compound, symmetry, case, functional, lattice constant a [Å], cell parameter along the b axis [Å], c lattice constant [Å], ρ [g/cc], average nearest-neighbor distance ⟨dNN⟩ [Å], shortest center-to-vertex distance in the As coordination polyhedron [Å], lab value
Ca₃In₂As₄, "Pnnm, orthorhombic", biaxially strained by -1.5% in the (010) plane, PBEsol, 6.420, 16.18, 4.261, 4.873, 2.735, 2.627, "Ca3In2As4 (Pnnm): a = 6.595 Å (crystal structure determination, on the paper's own axes); unstrained Ca3In2As4 (orthorhombic): density = 4.69 g/cm³ (calculated from X-ray cell)"